First-principles data

Pb$_2$FeNbO$_6$ [P4/mmm] was studied in SevenNet-0 (machine-learned potential), where its V/N equals 13.4 Å^3/atom.

fergusonite yttrium niobate (-2.4% uniaxial strain parallel to [100]) was studied in PBEsol, where its calculated E$_g$^dir equals 3.674 eV. In the lab, unstrained YNbO4 (C2/c) shows a band gap of 4.1 eV.

SnPbI4 [P2/m] was studied in LDA, where its reciprocal of the direction-averaged inverse hole effective mass equals 0.776 m_0.

Within vdW-DF2, W$_2$MoO$_9$ [Cmmm] is found to have a calculated VBM–CBM gap of 0.20 eV.

Within CHGNet 0.3.0 (machine-learned potential), LaLuSc$_2$O$_6$ [P$\bar{3}$m1] (ε$_{biax}$ = -0.5% in the (0001) plane) is found to have a strain energy E$_s$ of 0.529 meV/atom and a direction-averaged in-plane stress σ$_{ip}$ (positive for tension) of -1.145 GPa.

willemite-II silicon nitride (at 20 GPa) was studied in PBE, where its lowest zone-center optical phonon frequency (negative if imaginary) equals 270.9 cm⁻¹ and its mean electronic dielectric constant ε$_∞$ equals 4.581. As measured, Si3N4 (amorphous) at ambient pressure has an electronic permittivity of 3.8.

ordered W$_{0.75}$Mo$_{0.25}$O$_3$ [P4] was studied in PET-OMat-S (machine-learned potential) (remark: without LO-TO splitting), where its ω$_{max}$(Γ) equals 1004 cm⁻¹.

Within r2SCANh, ordered Hg$_{0.5}$Zn$_{0.5}$Te [P3m1] is found to have a calculated E$_g$^dir of 0.945 eV.

Within r²SCAN, ScLuAl2O6 [P21/c] (at 3 GPa) is found to have a distance from Al to its farthest first-shell neighbor of 1.862 Å and a volumetric change of -1.931 %.

Na$_3$Cl$_2$Br [I4/mmm] (ε$_{biax}$ = +1% in the (110) plane) was studied in PBE, where its V/N equals 24.9 Å^3/atom.

SnWO5 [Pm] was studied in revTPSS (remark: doubtful: it includes the strain energy of another functional's geometry), where its enthalpy of formation equals -1.68 eV per atom.

Within LDA, HgMnSeTe [R-3m] is found to have an enthalpy of formation of -0.13 eV per atom.

La2MnCoSi2 [P-4m2] was studied in PBEsol, where its enthalpy of formation equals -0.61 eV per atom.

La$_2$FeAlO$_6$ [P4/mmm] was studied in rSCAN (remark: doubtful), where its maximum site-projected spin moment equals 3.941 μB.

Within PBE, Sr$_3$PbF$_8$ [Cmmm] (remark: doubtful) is found to have a reciprocal of the direction-averaged inverse hole effective mass of 4.739 m_0.

Within MACE-MPA-0 (machine-learned potential), a sheet of AgBP2S6 (-1.5% biaxial strain in its plane) is found to have a lowest zone-center optical phonon frequency (negative if imaginary) of 31.32 cm⁻¹.

Within vdW-DF-C09, chromium diiodide [P2$_1$] (ε$_{biax}$ = +4.5% in the (010) plane) is found to have a net magnetization of 0.00 μ_B/atom.

A sheet of InGaSe2 was studied in PBEsol (remark: doubtful), where its ionization energy equals 5.84 eV.

Within AM05, MgMn [Pm$\bar{3}$m] (cell parameters taken from LiMg) is found to have an average DOS within approximately ±0.2 eV of the Fermi level of 0.840 states/eV per atom, a Fermi-surface average of v$_F$ of 4.501 10⁵ m/s, a DOS spin polarization near E$_F$ of -57.07 % and a maximum site-projected spin moment of 3.854 μB.

InAl$_2$BAs$_4$ [R3m] was studied in LDA, where its unit-cell parameter a equals 3.901 Å, its lattice parameter c equals 38.71 Å, its ρ equals 4.681 g cm⁻³ and its ⟨d$_{NN}$⟩ equals 2.318 Å.

Within PBE, BaCuHfO4 [I4mm] (at 8 GPa) is found to have a V/N of 13.1 Å^3/atom.

Sr2ZrSnO6 [I4/m] (+0.8% uniaxial strain along [001]) was studied in rigid-ion Morse (force field), where its V/N equals 13.8 Å^3/atom.

Pt2Ge3 [Pnma] (+1.6% uniaxial strain along [001]) was studied in r²SCAN, where its average DOS within approximately ±0.4 eV of the Fermi level equals 0.254 states/eV per atom, its strain energy E$_s$ equals 2.470 meV/atom and its longitudinal stress in uniaxial tension (+) or compression (−) equals 2.821 GPa.

δ′-niobium mononitride was studied in PBE, where its transverse elastic wave velocity in the polycrystal equals 4.718 km s⁻¹ and its θ$_D$ from the mean sound velocity equals 703.0 K. As measured, NbN (hexagonal epsilon-NbN, P63/mmc) has a transverse speed of sound of 4.91 km/s (ceramic, 300 K, ultrasonic interferometry). As measured, NbN (phase not stated) has a Debye temperature of 309 K.